ordered Si₀.₅Ge₀.₅ [P6̄m2, #187], +0.5% biaxial strain in the (0001) plane by OFR2 => volume 21.2 Å³/atom
YCuOS [P4/nmm] by DFT (PBEsol) (remark: without LO-TO splitting) => ω_max(Γ) 550 cm^-1
TaMo6 [R-3m], +1% biaxial strain in the (0001) plane by r2SCAN meta-GGA (remark: without LO-TO splitting) => ω_max(Γ) 235 cm^-1
ordered Ga₀.₇₅Al₀.₂₅N [P4̄3m, #215], +1.6% biaxial strain in the (001) plane by GFN1-xTB (tight binding) => volume 13.0 Å³/atom
cesium hexachloroantimonate(V) (CsSbCl₆) [R3̄, #148], +2.4% biaxial strain in the (0001) plane by mBEEF => calculated Eg^dir 2.493 eV
ordered Cd₀.₇₅Hg₀.₂₅F₂ [Pm, #6] by PBEsol+D3(BJ) => average electron effective mass 0.30 m_0
CdTlAsSe [R3m] by PET-OMat-S (machine-learned potential) (remark: without LO-TO splitting) => ω_max(Γ) 177 cm^-1
orthorhombic silicon disulfide [Ibam, #72], -1.5% uniaxial strain along [100] by rev-vdW-DF2 => volume 24.0 Å³/atom [measured: unstrained SiS2 (Ibam): volume = 24.96 Å³/atom (diffraction)]
Rb₃TeF [Pm3̄m, #221], +3% biaxial strain in the (001) plane by HSE06 hybrid DFT => calculated Eg^dir 2.692 eV, strain energy per atom 7.403 meV per atom, average of the two in-plane principal stresses (tension taken as positive) 1.081 GPa
ordered AuGaSe₀.₅Te₁.₅ [C2, #5] by HSE06 hybrid DFT => ΔEf -0.34 eV/atom
GdYIr₃Ga [R3m, #160] by DFT (PBEsol) => ΔEf -0.81 eV/atom
2H-aluminium phosphide, +2% biaxial strain in the (0001) plane by PBEsol on HSE06 bands + SOC => direction-averaged μe at 300 K 298.0 cm²/(V s), average electron mobility μe parallel to the strain plane at 300 K 384.7 cm²/(V s), electron mobility μ⊥ (perpendicular to the strained plane, T = 300 K) 124.5 cm²/(V s), μp at 300 K (isotropic average) 180.6 cm²/(V s), mean mobility of holes parallel to the strained plane at 300 K 94.20 cm²/(V s), component of the hole mobility tensor normal to the strained plane at 300 K 353.3 cm²/(V s) [measured: unstrained AlP (sphalerite): electron mobility = 80 cm²/(V s) (298 K)]
LuAlWO6 [P312], on the lattice of LaAlWO6 by HSE06+BSE (remark: doubtful) => lowest direct exciton binding energy 1.042 eV, excitation energy of the lowest-lying bright excitonic state 3.766 eV, BSE refractive index at 589 nm 2.218
NbCr₂C₂ [R3̄m, #166], -0.75% uniaxial strain along [1-100] by DFT (PBEsol) => N(E) within ~0.2 eV of EF 0.897 states/eV per atom, strain energy per atom 0.682 meV per atom, σ_uniaxial (tensile > 0) -3.033 GPa
Cs₆B₂S₅O [Pm, #6] by MACE-MPA-0 (machine-learned potential) => ΔEf -1.20 eV/atom
TiMo₄Al₃ [I4/mmm, #139] by HSE06 hybrid DFT (remark: without LO-TO splitting) => ω_max(Γ) 382 cm^-1
ordered Mg₀.₅Hg₀.₅SnAs₂ [I4̄, #82] by PET-OMat-S (machine-learned potential) => volume 29.2 Å³/atom
KNa2LaI6 [R3], +1% biaxial strain in the (0001) plane by PET-MAD-S 1.6 (machine-learned potential) => volume 43.4 Å³/atom
MgNiO₂ [Pmmm, #47] by HSE06 hybrid DFT => magnetic moment per atom 0.00 μ_B/atom
chalcopyrite lithium indium sulfide [I4̄2d, #122] by DFT (PBEsol) => bulk elastic modulus 39 GPa
carbon disulphide (CS₂) [Pa3̄, #205] by vdW-DF2 => lowest optical phonon frequency at Γ (imaginary shown as negative) 40.32 cm^-1
Mg3Y3PtSi2 [P-62m] by optB88-vdW (remark: doubtful: it includes the strain energy of another functional's geometry) => ΔEf -0.82 eV/atom
TiIn3N4 [Pm] by DFT (PBEsol) => ΔEf -0.29 eV/atom
gamma-InSe [R3m] by CHGNet 0.3.0+D3(BJ) (machine-learned potential) (remark: without LO-TO splitting) => ω_max(Γ) 166 cm^-1 [measured: highest zone-centre phonon = 227 cm⁻¹ (gamma (layered), Raman)]